DFT results

- triclinic Ga7As2P2Sb3 (P1): GGA-PBEsol (remark: doubtful: it includes the strain energy of another functional's geometry) formation enthalpy -0.22 eV atom⁻¹
- Au2Ag (P-3m1): r2SCAN+rVV10 (remark: doubtful: it includes the strain energy of another functional's geometry) formation enthalpy -0.05 eV atom⁻¹
- WMoSe2Te2 (Pm): LDA (remark: doubtful: it includes the strain energy of another functional's geometry) formation enthalpy -0.34 eV atom⁻¹
- HfZrC2 (R-3m): GGA-PBE formation enthalpy -0.97 eV atom⁻¹
- monoclinic BiSb3Se2Te4 (Cm), two-dimensional structure, layer count 1: PET-OMat-S+D3(BJ) (machine-learned potential) formation enthalpy -0.15 eV atom⁻¹
- MgCdAl4S8 (F-43m): PET-OMAD-S (machine-learned potential) formation enthalpy -1.12 eV atom⁻¹
- CsRbTl2Cl6 (F-43m): GGA-PBEsol formation enthalpy -1.33 eV atom⁻¹
- monoclinic ordered NiGe0.5Si0.5 (P21): GGA-PBEsol formation enthalpy -0.34 eV atom⁻¹
- SnMoS4 (Cm), sheet, 1 layer: LDA (remark: doubtful: it includes the strain energy of another functional's geometry) formation enthalpy -0.39 eV atom⁻¹
- monoclinic Bi2S2Se (P2/m): optB88-vdW formation enthalpy -0.57 eV atom⁻¹
- rhombohedral Hg2AsI (R3m): GGA-PBEsol formation enthalpy -0.13 eV atom⁻¹
- monoclinic SnGe2SiO8 (C2): SevenNet-0 (machine-learned potential) formation enthalpy -1.88 eV atom⁻¹
- monoclinic manganese selenophosphate (C2/m), two-dimensional structure, layer count 1: LDA (remark: doubtful: it includes the strain energy of another functional's geometry) formation enthalpy -0.15 eV atom⁻¹
- monoclinic Ni3Al4 (C2/m): GGA-PBEsol (remark: doubtful: it includes the strain energy of another functional's geometry) formation enthalpy -0.41 eV atom⁻¹
- rhombohedral Li2NbBiO6 (R3): r2SCAN+rVV10 formation enthalpy -2.03 eV atom⁻¹
- rhombohedral TiAlGa2O6 (R3): GGA-PBEsol formation enthalpy -2.41 eV atom⁻¹
- tetragonal TiCo2Al2 (I4mm): GGA-PBEsol formation enthalpy -0.52 eV atom⁻¹
- hexagonal LaPtGa (P-62m): PET-MAD-S 1.6 (machine-learned potential) formation enthalpy -1.09 eV atom⁻¹
- rhombohedral Sc2InAl2N5 (R3m): PET-OMat-S (machine-learned potential) formation enthalpy -1.14 eV atom⁻¹
- monoclinic ordered In0.375Ga0.125Al0.5 (Pm): GGA-PBEsol formation enthalpy 0.11 eV atom⁻¹
- GaAlAsSb (P3m1): GGA-PBE formation enthalpy -0.25 eV atom⁻¹
- InTe (R3m): PBE+D3(BJ) formation enthalpy -0.27 eV atom⁻¹; vs experiment: InTe (I4/mcm): formation enthalpy = -71.2 kJ/mol (298.15 K, direct synthesis in a calorimetric bomb)
- monoclinic MgZn5O6 (Cm): PBE+D3 (remark: doubtful: it includes the strain energy of another functional's geometry) formation enthalpy -1.65 eV atom⁻¹
- trigonal ordered Ta0.5Nb0.5N (P321): MACE-MPA-0 (machine-learned potential) formation enthalpy -1.00 eV atom⁻¹